DFT results

When Cs2TiS3 [Cmcm] is calculated with r²SCAN+rVV10, the −ΔE_rxn for O2 uptake is 5.29 eV per molecule and the gravimetric O2 uptake in the first step is 7.8 %.

When ZrCu3NaS4 [P-43m] is calculated with DFT (r2SCAN), the V/N is 21 A^3/atom.

When ReMg4N5 [P-1] is calculated with DFT (PBEsol), the mass density is 4.57 g cm⁻³.

When VTiO4 [P212121] is calculated with hybrid DFT (HSE06), the E_form is -2.7 eV/atom.

We ran DFT (PBE) on Sn3TlLiK4 [Cc] and found that its mass density is 3.50 g cm⁻³ and its cohesive energy of the solid is 2.11 eV/atom.

We ran r²SCAN+rVV10 on Na2GeS3 [Cmc21] and found that its V/N is 25 A^3/atom.

When Rb2CO3 [P63/mcm] is calculated with DFT (PBE), the V/N is 18 A^3/atom. Measurements on Rb2CO3 (P21/c) find a volume of 17.97 Å³/atom (diffraction).

We ran r²SCAN+rVV10 on PdMgRb2F6 [I4/mmm] and found that its net magnetization is 0.0 μB per atom.